{"compound": "orthorhombic CsMgAgS2", "space_group": "Cmme", "system": "-3% biaxial strain in the (010) plane", "method": "r2SCAN+D3(BJ)-ATM+SOC", "computed E_g^dir [eV]": 2.518}
{"compound": "tetragonal ScAu4", "space_group": "I4/m", "system": "+0.8% uniaxial strain along [110]", "method": "PET-OMat-S (machine-learned potential)", "remark": "without LO-TO splitting", "highest-frequency Γ mode without LO–TO splitting [cm-1]": 204}
{"compound": "trigonal Ga2AlPAs2", "space_group": "P3m1", "method": "DFT-r2SCAN", "effective mass of electrons [m_0]": 0.09}
{"compound": "scheelite-type YVO4", "space_group": "I41/a", "method": "r2SCAN+D3(BJ)", "total (electronic + ionic) dielectric constant": 15.3, "experimental value": "YVO4 (I41/amd): static permittivity = 11.03 (polycrystal, microwave TE01δ resonator)"}
{"compound": "orthorhombic Ti3InB4", "space_group": "Pmmm", "method": "DFT-HSE06", "mean density of states in a window of roughly ±0.2 eV centred on E_F [states/eV per atom]": 0.276, "Voigt–Reuss–Hill shear modulus [GPa]": 154.7, "polycrystalline Young's modulus (Hill) [GPa]": 362.4, "ν (Hill average)": 0.171, "speed of sound (longitudinal, polycrystalline) [km/s]": 8.232, "aggregate shear-wave velocity V_S [km/s]": 5.185}
{"compound": "tetragonal LiSr2AgO4", "space_group": "P4/mmm", "system": "-1.5% uniaxial strain along [001]", "method": "DFT-PBEsol", "remark": "without LO-TO splitting", "highest-frequency Γ mode without LO–TO splitting [cm-1]": 577}
{"compound": "monoclinic RbTaOI4", "space_group": "C2", "method": "rVV10", "remark": "doubtful", "effective mass of electrons [m_0]": 1.24}
{"compound": "tetragonal CdHg2ZnTe4", "space_group": "P-4m2", "system": "+2% biaxial strain in the (110) plane", "method": "PET-OMat-S (machine-learned potential)", "remark": "without LO-TO splitting", "highest-frequency Γ mode without LO–TO splitting [cm-1]": 161}
{"compound": "monoclinic Cu7AgO4", "space_group": "C2/m", "method": "DFT-PBEsol", "remark": "doubtful: the cell and its end members may not have kept one structure", "Cu2O–Ag2O mixing energy (Cmcm endmembers as reference) [meV per atom]": 6.564}
{"compound": "BaNi3Li2", "space_group": "P6/mmm", "method": "DFT-r2SCAN", "ρλ figure of merit for c-axis transport [10⁻¹⁶ Ω m²]": 35.11}
{"compound": "trigonal W2Ti2S7Se", "space_group": "P3m1", "method": "OFR2", "mean density of states in a window of roughly ±0.4 eV centred on E_F [states/eV per atom]": 0.263}
{"compound": "MgZrN2", "space_group": "R-3m", "system": "-2% biaxial strain in the (0001) plane", "method": "DFT-PBEsol", "remark": "without LO-TO splitting", "highest-frequency Γ mode without LO–TO splitting [cm-1]": 649}
{"compound": "RbGeSbBr6", "space_group": "P312", "method": "SevenNet-l3i5 (machine-learned potential)", "ΔE_f [eV atom⁻¹]": -0.98}
{"compound": "trigonal Be3Zn3S4Te2", "space_group": "P3m1", "method": "TPSS", "remark": "doubtful: it includes the strain energy of another functional's geometry", "ΔE_f [eV atom⁻¹]": -0.66}
{"compound": "TaSn", "space_group": "I4/mmm", "method": "DFT-PBEsol", "ρ_calc [g/cm³]": 11.28, "average nearest-neighbor distance [Å]": 2.835, "unit cell dimension a [Å]": 3.419, "c [Å]": 15.09, "average of the 13 shortest interatomic distances from the Ta site [Å]": 3.043}
{"compound": "Lu2Cl3I3", "space_group": "P-6", "method": "DFT-r2SCAN", "ΔE_f [eV atom⁻¹]": -2.05}